NiCu (Pmmn, #59)
functional: DFT-PBE
electronic DOS in a window of about ±0.2 eV centered on the Fermi energy: 0.971 states/eV per atom
mean magnitude of the group velocity on the Fermi surface: 2.320 10⁵ m/s
spin polarization near EF: -46.89 %
largest atomic spin magnetic moment: 0.308 μ_B

skutterudite iridium triphosphide (Im-3, #204)
functional: DFT (r2SCAN)
density: 7.280 g cm⁻³
⟨dNN⟩: 2.268 angstrom
lattice parameter along the a axis: 8.043 angstrom
average distance from the P site to its 4 nearest neighbors: 2.323 angstrom
experiment: density 7.36 g/cm³ (skutterudite, 298 K, X-ray density), a = 8.015 Å

BaPbSn₂O₆ (Pmm2, #25)
functional: DFT-PBE
maximum distance from Ba to its first-shell neighbors: 3.074 angstrom

Hf2Zr2SnS10 (P-3m1), +1.5% biaxial strain in the (0001) plane, other dimensions held
functional: r2SCAN+rVV10
computed E_gap: 1.14 eV

YIn₂AlO₆ (R3, #146), +1.6% [0001] uniaxial strain
functional: DFT-PBEsol
volume per atom: 12.0 Å³ per atom

SnC₇ (P-43m, #215)
functional: LAK
bulk elastic modulus: 264 GPa

cubic tin telluride, external pressure of 3 GPa
functional: MACE-MPA-0 (machine-learned potential)
volume per atom: 30.5 Å³ per atom
experiment: SnTe (Fm-3m) at ambient pressure: volume 31.45 Å³/atom (diffraction)

VReS₄ (P-6m2, #187), external pressure of 6 GPa
functional: rev-vdW-DF2
volume per atom: 15.4 Å³ per atom

V₅B₂Si T2 phase, +2.4% [100] uniaxial strain, lateral dimensions fixed
functional: DFT (r2SCAN)
remark: doubtful
strain energy: 9.555 meV/atom

GeSi₂C₃ (P6₃mc, #186), -2.4% (11-20) biaxial strain
functional: GLLB-SC
conduction-band effective mass: 0.43 m0

tantalum arsenide (I4₁md, #109)
functional: DFT-PBE
stiffness matrix element C44: 91.08 GPa
νH: 0.273
polycrystalline longitudinal elastic wave velocity vl: 5.006 km s⁻¹
transverse elastic wave velocity in the polycrystal: 2.797 km s⁻¹
Debye temperature from elastic constants: 356.2 K

WMoS₄ (P-6m2, #187), +2.4% (0001) biaxial strain
functional: GW (G0W0 from LDA)
computed E_gap: 0.99 eV
experiment: unstrained WMoS4 (alloy, P63/mmc): band gap 1.4 eV (photoluminescence at ambient conditions)

B11 ZrAg (P4/nmm, #129)
functional: TPSS
electronic DOS in a window of about ±0.2 eV centered on the Fermi energy: 0.569 states/eV per atom
mean magnitude of the group velocity on the Fermi surface: 4.832 10⁵ m/s

Au₃Bi (Fm-3m, #225)
functional: PBEsol+SOC
remark: doubtful
electronic DOS in a window of about ±0.2 eV centered on the Fermi energy: 0.510 states/eV per atom

Li2MgSb (P4/mmm)
functional: DFT-PBE
Debye temperature from elastic constants: 360.1 K

Cd₂ZnSe₃ (P3m1, #156), -0.75% (11-20) biaxial strain
functional: Stillinger-Weber (force field)
strain energy: 1.006 meV/atom
average in-plane stress (tensile positive): -0.842 GPa

LiRuCd₂ (Fm-3m, #225)
functional: PET-OMAD-S (machine-learned potential)
Hill-averaged shear modulus GH: 34.96 GPa
modulus of elasticity (Hill average): 94.14 GPa
stiffness matrix element C11: 118.8 GPa
stiffness matrix element C12: 93.60 GPa
stiffness matrix element C44: 67.11 GPa
νH: 0.346

CdHg₃SeTe₃ (Pmm2, #25)
functional: MACE-MPA-0 (machine-learned potential)
bulk elastic modulus: 36 GPa

Ba₆In₅N (R-3c, #167)
functional: PET-OMat-S (machine-learned potential)
volume per atom: 37.2 Å³ per atom
experiment: volume 35.98 Å³/atom (293 K, diffraction)

rhombohedral sodium niobate (R3c, #161)
functional: PBE0@PBE
computed E_gap: 5.39 eV
experiment: NaNbO3 (perovskite, Pbcm): band gap 3.3 eV

Sc₂Ge₂Te₅ (P-3m1, #164), -0.5% [11-20] uniaxial strain
functional: rev-vdW-DF2
remark: doubtful
hole effective mass mh* harmonically averaged over directions: 0.641 m0

Mg₂CdZnO₄ (C2/m, #12), +1% (100) biaxial strain
functional: HSE06+D3(BJ)-ATM
remark: doubtful: it includes the strain energy of another functional's geometry
strain energy: 5.542 meV/atom

InAu₂Sb (P-6m2, #187)
functional: SevenNet-0 (machine-learned potential)
volume per atom: 23.8 Å³ per atom

C54-titanium disilicide, -2.4% (001) biaxial strain
functional: PET-OMAD-S (machine-learned potential)
volume per atom: 13.2 Å³ per atom
experiment: unstrained TiSi2 (Fddd): volume 14.14 Å³/atom (diffraction)